## Al₂PtTi (space group Fm3̄m)
LDA results
magnetic moment per atom: 0.41 μB/atom

## omega-tantalum
revTPSS results
average volume per atom: 18.1 Å^3/atom
measured: Ta (P-421m): volume 18.41 Å³/atom (diffraction)